First-principles data

Crystal; Symmetry; System; Theory; Volume [Å³ per atom]; experiment
iron monoaluminide (FeAl); No. 221; ε_biax = +1.6% in the (111) plane; PBEsol; 12; unstrained FeAl (Pm-3m): volume = 12.32 Å³/atom (diffraction)
Cd₃Be₂Se₄Te; No. 160; +1% uniaxial deformation along [0001]; PET-OMat-S (machine-learned potential); 26; -
Ba3BiO; Pm-3m; -1% biaxial strain in the (111) plane; vdW-DF3-opt1; 31; -
carbon ditelluride (CTe₂); No. 136; -; rVV10; 35; -
Au8Ag; I4/mmm; -; PBEsol; 17; -
GaAlSTeSe; No. 1; -; PET-OMAD-S (machine-learned potential); 26; -
NbCu₃Al; No. 63; +1.5% uniaxial deformation along [001]; r²SCAN; 13; -
CaCoSn₂; No. 129; at 6 GPa; r²SCAN; 21; -
CuPt-ordered InAs₀.₅Sb₀.₅; -; at 4 GPa; PBEsol; 29; -
Ba2IrZnO6; Fm-3m; -; WC; 13; -
CsKO₈BrCl; No. 160; -; PBEsol; 18; -
Zn3V2O8; R-3m; -2% biaxial strain in the (0001) plane; PBEsol; 11; -
Y₄SnTe₄; No. 12; ε_biax = -1.5% in the (100) plane; MACE-MPA-0 (machine-learned potential); 33; -
YCuPb; P63/mmc; -; r²SCAN; 23; -
NpNi₂Si₂; No. 139; -; PBEsol; 14; -
Y₂Mo₂O₇ pyrochlore; -; ε_biax = +1% in the (001) plane; MACE-MPA-0 (machine-learned potential); 13; unstrained Y2Mo2O7 (Fd-3m): volume = 12.17 Å³/atom (diffraction)